First-principles data

Q: What does HISS give for Co3Zn2B2 (space group Cmmm) (ferromagnetic configuration) (remark: doubtful: the cell isn't fully relaxed)?
A: The theoretical energy band gap is 0.00 eV.

Q: What does DFT (r2SCAN) give for ScInCS (space group P2/m)?
A: The theoretical energy band gap is 0.00 eV.

Q: What does hybrid DFT (HSE06) give for CaCu2As2 (space group P4/nmm)?
A: The theoretical energy band gap is 0.00 eV.

Q: What does DFT (r2SCAN) give for CdPt5Pd2 (space group I4/mmm) (strained +3.6% in shear between [001] and [100])?
A: The theoretical energy band gap is 0.00 eV.

Q: What does hybrid DFT (HSE06) give for Sc4SbTe3 (space group Pmm2)?
A: The theoretical energy band gap is 0.00 eV.

Task: estimate the GAM result for Hg4STe3 (space group P-43m) (under biaxial strain of +1.5% in the (001) plane).
Answer: theoretical energy band gap 0.00 eV

Measurements on unstrained Ni3Si (Pm-3m) find a band gap of 0 eV (metallic, no gap).
Q: What does DFT (r2SCAN) give for L12 trinickel silicide (strained +1.2% in shear between [110] and [001])?
A: The theoretical energy band gap is 0.00 eV.

Task: estimate the hybrid DFT (HSE06) result for ZnPbH6 (space group R-3m).
Answer: theoretical energy band gap 0.00 eV

Q: What does hybrid DFT (HSE06) give for Ge3Si3N8 (space group R3) (uniaxial strain ∥ [0001]: +3%, transverse dimensions constant)?
A: The theoretical energy band gap is 4.32 eV.

Q: What does HISS give for 1T-silicon ditelluride (-1.5% axial strain in the [11-20] direction)?
A: The theoretical energy band gap is 0.00 eV.

Task: estimate the hybrid DFT (HSE06) result for LaAuZn (space group Pnma) (in the CaAuZn lattice).
Answer: theoretical energy band gap 0.00 eV

Task: estimate the OFR2 result for Na2PdS2 (space group Cmc21).
Answer: theoretical energy band gap 1.01 eV

Q: What does rev-vdW-DF2 give for Hf2S3Te (space group C2/m) (uniaxial strain ∥ [010]: +2%, transverse dimensions constant)?
A: The theoretical energy band gap is 0.00 eV.

Q: What does hybrid DFT (HSE06) give for PdSnSe3 (space group C2/m)?
A: The theoretical energy band gap is 1.45 eV.

When unstrained Ta2O5 (phase not stated) is measured, the band gap is 4.0 eV (approximate).
Task: estimate the DD-RSH-CAM result for Ta2O5 (tantalum pentoxide) (space group C2/m) (under biaxial strain of -2.25% in the (010) plane, other dimensions fixed).
Answer: theoretical energy band gap 6.28 eV

Task: estimate the DFT (PBEsol) result for Ni3AlAg2Cu9 (space group Cm).
Answer: theoretical energy band gap 0.00 eV

In the lab, Nb3Al (Pm-3n) shows a band gap of 0 eV (a metal, no gap).
Task: estimate the HISS result for A15 triniobium aluminide.
Answer: theoretical energy band gap 0.00 eV

Task: estimate the hybrid DFT (HSE06) result for SrLaVO4 (space group Cmcm) (remark: doubtful).
Answer: theoretical energy band gap 0.74 eV

Task: estimate the DFT (r2SCAN) result for Pd3Pt3Ge8 (space group Pm) (Pm ordered phase, 75% dissimilar pairs).
Answer: theoretical energy band gap 0.00 eV

Measurements on unstrained HfSiO4 (amorphous) find a band gap of 6.0 eV.
Q: What does GW (G₀W₀@PBE) give for HfSiO4 (hafnium silicate) (space group F-43m) (uniaxial strain ∥ [110]: +2.4%, transverse dimensions constant)?
A: The theoretical energy band gap is 6.98 eV.

Task: estimate the AM05 result for Co2P (dicobalt phosphide) (space group Fm-3m).
Answer: theoretical energy band gap 0.00 eV

Task: estimate the DFT (PBEsol) result for Fe4CoSn2 (space group R-3m) (at a pressure of 12 GPa).
Answer: theoretical energy band gap 0.00 eV

Q: What does M08-HX give for SbAs3S4Te2 (space group Cm)?
A: The theoretical energy band gap is 3.17 eV.

Q: What does hybrid DFT (HSE06) give for CsNaMnH6 (space group F-43m)?
A: The theoretical energy band gap is 4.17 eV.